First-principles data

1. Ag2 Cd1 Se1 Si1 Te3 [Cm], P1 order with 50% unlike pairs: r2SCAN meta-GGA volume 30.0 Å³ per atom
2. Be1 Se2 Te1 Zn2 [P3m1], +1.5% biaxial strain in the (10-10) plane: r2SCAN meta-GGA volume 23.2 Å³ per atom
3. Ag3 As2 Na3 [R-3m], +2.4% uniaxial strain along [1-100]: HSE06 hybrid DFT volume 24.0 Å³ per atom
4. Al2 Mo1 O6 [P-31m]: WC volume 9.4 Å³ per atom
5. Fe7 Ni2 [P-3m1], +1.2% biaxial strain in the (0001) plane: MEAM (force field) volume 11.9 Å³ per atom
6. Li2MgZrSeS3 [Pm]: DFT (PBEsol) volume 18.0 Å³ per atom
7. trizinc diantimonide [C2/m], -1.2% biaxial strain in the (010) plane: DFT-LDA volume 22.8 Å³ per atom
8. Al1 Co1 Ru1 [I4mm]: BEEF-vdW volume 12.9 Å³ per atom
9. ordered Mo0.5W0.5N [P-6m2]: DFT (PBEsol) volume 10.0 Å³ per atom
10. F8 Tl1 V1 [Amm2], +1% uniaxial strain along [001]: r2SCAN meta-GGA volume 13.4 Å³ per atom
11. Pb2 Sc6 Sn1 Zn6 [C2/m], at 9 GPa: r2SCAN meta-GGA volume 17.9 Å³ per atom
12. Ge5 Sn1 Te6 [P2/m]: DFT (PBEsol) volume 26.6 Å³ per atom
13. carbon dioxide [P4_2/mnm], at 8 GPa: r²SCAN+D3(BJ) volume 10.2 Å³ per atom; vs lab value: CO2 (Pa-3) at ambient pressure: volume = 14.82 Å³/atom (150 K, diffraction)
14. marcasite FeS2 [Pnnm], -1.2% uniaxial strain along [010]: PET-OMAD-S+D3(BJ) (machine-learned potential) volume 12.5 Å³ per atom; vs lab value: unstrained FeS2 (Pnnm): volume = 13.61 Å³/atom (diffraction)
15. LaLuAl2O6 [P4/mmm], at 12 GPa: DFT (PBEsol) volume 9.7 Å³ per atom
16. Cs4Ag2PBi [Amm2]: DFT-LDA volume 35.4 Å³ per atom
17. As1 Sb1 Sc1 [P4/nmm]: r2SCAN meta-GGA volume 22.8 Å³ per atom
18. As4 N6 O1 [Pnnm]: DFT (PBEsol) volume 16.1 Å³ per atom
19. BaBi [P63/mmc]: DFT (PBEsol) volume 43.5 Å³ per atom
20. C2H6Cd [P21/c], at 2 GPa: r²SCAN+D4+SOC volume 8.8 Å³ per atom; vs lab value: C2H6Cd (P21/c) at ambient pressure: volume = 11.16 Å³/atom (150 K, diffraction)
21. As1 Sb1 Te3 [P2_1/m]: DFT (PBEsol) volume 30.8 Å³ per atom
22. ordered Zn0.2Hg0.8Se0.2Te0.8 [Imm2]: PET-OMat-S (machine-learned potential) volume 34.1 Å³ per atom
23. Al3 Co1 Ni2 Ru2 [R3m]: DFT (PBEsol) volume 12.2 Å³ per atom
24. C5 Nb1 Zr5 [C2/m]: HSEsol volume 13.4 Å³ per atom